Calculated properties

With r2SCAN meta-GGA, we obtain for ZrVCN in P4/mmm (remark: doubtful) a DOS within ~0.2 eV of EF of 0.605 states/eV per atom, a Fermi velocity averaged over the Fermi surface of 4.086 10⁵ m/s, a G_VRH of 180.2 GPa, a Hill-averaged Young's modulus of 442.2 GPa, an elastic stiffness constant C11 of 557.4 GPa and an elastic stiffness constant C12 of 195.9 GPa.
Calculations on Ni2HfSi2 in I4/mmm, #139 ((001)-plane biaxial strain: +0.8%) with DFT (PBE) yield a DOS within ~0.2 eV of EF of 0.508 states/eV per atom, an elastic strain energy of 1.015 meV per atom and a half-trace of the in-plane stress tensor (compression negative) of 1.678 GPa.
Calculations on MoTiNbN3 in Amm2, #38 (+1.6% biaxial strain parallel to (001), zero out-of-plane strain) with r2SCAN meta-GGA yield a DOS within ~0.2 eV of EF of 0.090 states/eV per atom, an elastic strain energy of 12.95 meV per atom and a half-trace of the in-plane stress tensor (compression negative) of 12.71 GPa.
Calculations on AlCu in P4/mmm (+2% biaxial strain in the (110) plane, other dimensions held) with DFT (PBEsol) yield a DOS within ~0.2 eV of EF of 0.324 states/eV per atom, a Fermi velocity averaged over the Fermi surface of 10.03 10⁵ m/s, an elastic strain energy of 9.325 meV per atom and a half-trace of the in-plane stress tensor (compression negative) of 5.239 GPa.
With WC, we obtain for ordered Ta0.25Nb0.75As0.5P0.5 in Cm, #8 a DOS within ~0.2 eV of EF of 0.168 states/eV per atom.
With LDA+SOC, we obtain for indium metal in Pm-3m, #221 a DOS within ~0.2 eV of EF of 0.535 states/eV per atom and a Fermi velocity averaged over the Fermi surface of 13.37 10⁵ m/s.
With r2SCAN meta-GGA, we obtain for Sn8PtPd in C222, #21 ([100] axis strained by +3%, remaining dimensions unchanged) (remark: doubtful) a DOS within ~0.2 eV of EF of 0.362 states/eV per atom.
Calculations on Hf4ZrN5 in I4/m (+0.8% biaxial strain in the (001) plane) with r2SCAN meta-GGA yield a DOS within ~0.2 eV of EF of 0.304 states/eV per atom, an elastic strain energy of 2.880 meV per atom and a half-trace of the in-plane stress tensor (compression negative) of 5.170 GPa.
With optB88-vdW, we obtain for Fe6PtAg in P4/mmm a DOS within ~0.2 eV of EF of 1.090 states/eV per atom, a spin polarisation of the electronic states near the Fermi level of -51.68 % and a largest local spin magnetic moment μ_spin of 2.573 Bohr magnetons.
Calculations on Pt4ZrY in F-43m, #216 with DFT (PBEsol) yield a DOS within ~0.2 eV of EF of 0.606 states/eV per atom.
With DFT-LDA, we obtain for rock-salt hafnium(III) nitride a DOS within ~0.2 eV of EF of 0.286 states/eV per atom, a Fermi velocity averaged over the Fermi surface of 11.55 10⁵ m/s, a G_VRH of 173.4 GPa, a Hill-averaged Young's modulus of 436.9 GPa, an elastic stiffness constant C11 of 670.3 GPa and an elastic stiffness constant C12 of 119.0 GPa. Measurements on it find a shear modulus of 202 GPa (cubic), a Young's modulus of 498 GPa (rock salt, orientation average from single-crystal elastic constants), a C11 of 679 GPa (rock salt) and a C12 of 119 GPa (295 K, neutron scattering).
With r2SCAN meta-GGA, we obtain for Mo3TaC4 in Pm-3m, #221 (remark: doubtful) a DOS within ~0.2 eV of EF of 0.549 states/eV per atom and an elastic stiffness constant C11 of 683.5 GPa.
With r2SCAN meta-GGA, we obtain for BiSnMn6 in P-6m2, #187 a DOS within ~0.2 eV of EF of 0.913 states/eV per atom, a spin polarisation of the electronic states near the Fermi level of -14.20 % and a largest local spin magnetic moment μ_spin of 3.209 Bohr magnetons.
With r2SCAN meta-GGA, we obtain for CrB-type AlHf in Cmcm, #63 (at 15 gigapascals) a DOS within ~0.2 eV of EF of 0.461 states/eV per atom and a Fermi velocity averaged over the Fermi surface of 5.478 10⁵ m/s.
Calculations on Pt2SnSi in Pmn21 (-2% biaxial strain in the (001) plane) with DFT (PBEsol) yield a DOS within ~0.2 eV of EF of 0.269 states/eV per atom and a half-trace of the in-plane stress tensor (compression negative) of -5.116 GPa.
Calculations on Mg6As3Bi in R-3m (-1.5% biaxial strain in the (0001) plane) with DFT (PBEsol) yield a DOS within ~0.2 eV of EF of 0.084 states/eV per atom, an elastic strain energy of 2.700 meV per atom and a half-trace of the in-plane stress tensor (compression negative) of -1.232 GPa.
Calculations on nickel monosilicide in Fm-3m, #225 with DFT (PBE) yield a DOS within ~0.2 eV of EF of 0.589 states/eV per atom, a Fermi velocity averaged over the Fermi surface of 7.990 10⁵ m/s and an E − E(P213) of 421.4 meV per atom.
With DFT-LDA, we obtain for CuFe3 in Cmmm, #65 a DOS within ~0.2 eV of EF of 1.193 states/eV per atom, a spin polarisation of the electronic states near the Fermi level of 5.08 % and a largest local spin magnetic moment μ_spin of 1.938 Bohr magnetons.
Calculations on rock-salt scandium monoantimonide with DFT (PBEsol) yield a DOS within ~0.2 eV of EF of 0.185 states/eV per atom and a Fermi velocity averaged over the Fermi surface of 6.826 10⁵ m/s.
With DFT (PBE), we obtain for Ni3Co3FeMn in P4mm, #99 a DOS within ~0.2 eV of EF of 1.060 states/eV per atom, a spin polarisation of the electronic states near the Fermi level of -23.13 % and a largest local spin magnetic moment μ_spin of 3.004 Bohr magnetons.
With LAK, we obtain for AlB2-type vanadium diboride in P6/mmm, #191 a DOS within ~0.2 eV of EF of 0.388 states/eV per atom and a Fermi velocity averaged over the Fermi surface of 5.076 10⁵ m/s.
Calculations on bismuth cobaltate in R3c, #161 with vdW-DF-C09 (remark: doubtful) yield a DOS within ~0.2 eV of EF of 0.354 states/eV per atom.
Calculations on MoCr2NbP4 in Pm, #6 (at 6 gigapascals) with DFT (PBEsol) yield a DOS within ~0.2 eV of EF of 0.636 states/eV per atom, a spin polarisation of the electronic states near the Fermi level of 10.25 % and a largest local spin magnetic moment μ_spin of 1.611 Bohr magnetons.
Calculations on ordered Hf0.4Ti0.6C in R-3m, #166 ((0001)-plane biaxial strain: -0.5%) with DFT (PBE) yield a DOS within ~0.2 eV of EF of 0.155 states/eV per atom, an elastic strain energy of 0.934 meV per atom and a half-trace of the in-plane stress tensor (compression negative) of -2.667 GPa.